Computed values

Compound & Symmetry & Case & Theory & Remark & Result & measured \\
\hline
Pb5HgS3Te3 & P3m1 & - & DFT (PBE) & - & volume per atom 38.9 Å³ per atom & - \\
rhombohedral antimony & - & under biaxial strain of -2% in the (0001) plane & SevenNet-0 (machine-learned potential) & without LO-TO splitting & maximum zone-center phonon frequency (no LO-TO splitting) 144 cm⁻¹ & unstrained Sb (R-3m): highest zone-centre phonon = 150.8 cm⁻¹ (single crystal, 290 K, femtosecond pump-probe reflectivity) \\
Cs2LiInCl6 & R-3m & +1.6% biaxial strain in the (0001) plane, other dimensions held & DFT (PBEsol) & - & theoretical smallest valence-to-conduction band gap at the same k-point 3.320 eV & - \\
AsPF10 & P-1 & - & PBE+D3 & - & theoretical smallest valence-to-conduction band gap at the same k-point 4.031 eV & - \\